AuCu3-type ScIn3 (Pm-3m)
functional: DFT-PBE
volume per atom: 23.4 Å³/atom
experimental value: volume 22.18 Å³/atom (diffraction)

NaNbS$_2$ (P6$_3$/mmc, no. 194)
functional: PET-OMat-S (machine-learned potential)
volume per atom: 18.2 Å³/atom
experimental value: volume 17.81 Å³/atom (diffraction)